{"compound": "AgCoIrNi", "space_group": "#25", "system": "-1% uniaxial strain along [010]", "method": "PBEsol+DMFT", "calculated E_gap [eV]": 0.00}
{"compound": "Mg4Cd2TeSe5", "space_group": "P1", "method": "r²SCAN", "V/N [A^3/atom]": 28.2}
{"compound": "O2RbSc", "space_group": "#194", "method": "GGA-PBEsol", "remark": "without LO-TO splitting", "maximum zone-center phonon frequency (no LO-TO splitting) [cm-1]": 583}
{"compound": "ordered Mg0.25Cd0.75S0.75Se0.25", "space_group": "#156", "system": "at 3 GPa", "method": "HSE06", "V/N [A^3/atom]": 24.5}
{"compound": "CuMo2Ru", "space_group": "#225", "method": "BEEF-vdW", "remark": "doubtful: the cell is unstable against strain in DFT", "single-crystal elastic constant C11 [GPa]": 162.3, "single-crystal elastic constant C12 [GPa]": 253.7, "single-crystal elastic constant C44 [GPa]": 82.98}
{"compound": "ZrTi3C2", "space_group": "Pm", "method": "r²SCAN", "ΔE_f [eV atom⁻¹]": -0.75}
{"compound": "NiPtSrZn2", "space_group": "#63", "method": "MACE-MPA-0 (machine-learned potential)", "V/N [A^3/atom]": 19.2}
{"compound": "HgSSn", "space_group": "#156", "method": "rev-vdW-DF2", "V/N [A^3/atom]": 28.1}
{"compound": "ordered Ru2NiAl1.5Ga1.5", "space_group": "#139", "method": "GGA-PBEsol", "density of states within about 0.4 eV of the Fermi energy [states/eV per atom]": 0.582, "arithmetic mean of the Voigt and Reuss shear moduli [GPa]": 99.23, "E_VRH [GPa]": 256.1, "maximum zone-centre vibrational frequency of the computational cell [cm-1]": 326.0, "alloy formation enthalpy from the P4/mmm parent compounds Ru2NiAl3 and Ru2NiGa3 [meV atom⁻¹]": -1.186, "Poisson's ratio ν_H in the Hill approximation": 0.290}
{"compound": "AgC2SnTi4", "space_group": "#187", "method": "r²SCAN", "ΔE_f [eV atom⁻¹]": -0.69}
{"compound": "Al2N4ScY", "space_group": "#10", "system": "+1.2% biaxial strain in the (001) plane", "method": "evGW0@r2SCAN", "calculated E_gap [eV]": 1.73}
{"compound": "Ni4PtTi", "space_group": "#216", "method": "r2SCAN+rVV10", "remark": "doubtful: it includes the strain energy of another functional's geometry", "ΔE_f [eV atom⁻¹]": -0.40}
{"compound": "Be4IrTl", "space_group": "#216", "method": "LDA", "ΔE_f [eV atom⁻¹]": -0.01}
{"compound": "rutile ruthenium dioxide", "method": "r²SCAN", "V/N [A^3/atom]": 10.4, "observed": "volume 10.45 Å³/atom (diffraction)"}
{"compound": "Hf2TiRu3Fe3Ge3", "space_group": "Imm2", "method": "SevenNet-0 (machine-learned potential)", "V/N [A^3/atom]": 14.1}
{"compound": "AlPSSi", "space_group": "#156", "method": "rev-vdW-DF2", "ΔE_f [eV atom⁻¹]": -0.58}
{"compound": "I2Li4O", "space_group": "#139", "method": "PET-OMAD-S (machine-learned potential)", "V/N [A^3/atom]": 17.8}
{"compound": "AlAs2B", "space_group": "#115", "system": "+1.5% biaxial strain in the (001) plane, other dimensions held", "method": "HSE06", "calculated smallest direct gap [eV]": 1.219, "strain energy [meV atom⁻¹]": 5.584, "average in-plane normal stress (+ tensile, − compressive) [GPa]": 3.221}
{"compound": "HNaPd2", "space_group": "#227", "method": "GGA-PBEsol", "arithmetic mean of the Voigt and Reuss shear moduli [GPa]": 15.19, "E_VRH [GPa]": 42.81, "single-crystal elastic constant C11 [GPa]": 96.62, "single-crystal elastic constant C12 [GPa]": 69.63, "single-crystal elastic constant C44 [GPa]": 16.44, "Poisson's ratio ν_H in the Hill approximation": 0.409}
{"compound": "YCuOTe", "space_group": "P4/nmm", "method": "HSE06", "conduction-band effective mass [mₑ]": 0.96}
{"compound": "NbS4Sc", "space_group": "#13", "method": "GGA-PBEsol", "bulk elastic modulus [GPa]": 61}
{"compound": "FrTl2NbSe2S2", "space_group": "Fmm2", "method": "r²SCAN", "conduction-band effective mass [mₑ]": 0.68}
{"compound": "WRu4Al3", "space_group": "P4/mmm", "method": "PBEsol+DMFT", "maximum dynamically screened moment of a d shell in the paramagnetic state [μ_B]": 0.000, "highest instantaneous on-site magnetic moment of the d electrons [μ_B]": 1.420, "mass enhancement factor": 1.091}
{"compound": "Ga2La3", "space_group": "#139", "system": "+3% biaxial strain in the (001) plane", "method": "r²SCAN", "remark": "doubtful", "largest La–ligand distance in the first coordination shell [Å]": 3.974}
{"compound": "BeHgMg2S4", "space_group": "#160", "method": "r²SCAN", "calculated E_gap [eV]": 1.74}
{"compound": "CaSe2Y", "space_group": "#166", "method": "LDA", "density of states within about 0.2 eV of the Fermi energy [states/eV per atom]": 0.377, "mean magnitude of the group velocity on the Fermi surface [10⁵ m/s]": 6.145}
{"compound": "Br3H3S3TiZr2", "space_group": "#8", "method": "HSE06+D3", "V/N [A^3/atom]": 17.3}
{"compound": "FNa3Te", "space_group": "#221", "method": "GGA-PBEsol", "V/N [A^3/atom]": 20.4}
{"compound": "Rh2PtCu3", "space_group": "Amm2", "method": "r2SCAN+SOC", "V/N [A^3/atom]": 13.0}
{"compound": "HgGeS", "space_group": "P3m1", "system": "-2.4% biaxial strain in the (0001) plane", "method": "r2SCAN+rVV10", "V/N [A^3/atom]": 24.3}
{"compound": "NaGeSb", "space_group": "P63mc", "system": "+2% biaxial strain in the (0001) plane", "method": "PET-OMat-S (machine-learned potential)", "remark": "without LO-TO splitting", "maximum zone-center phonon frequency (no LO-TO splitting) [cm-1]": 212}
{"compound": "NOP", "space_group": "#9", "system": "+3% biaxial strain in the (001) plane", "method": "vdW-DF3-opt2", "V/N [A^3/atom]": 13.0}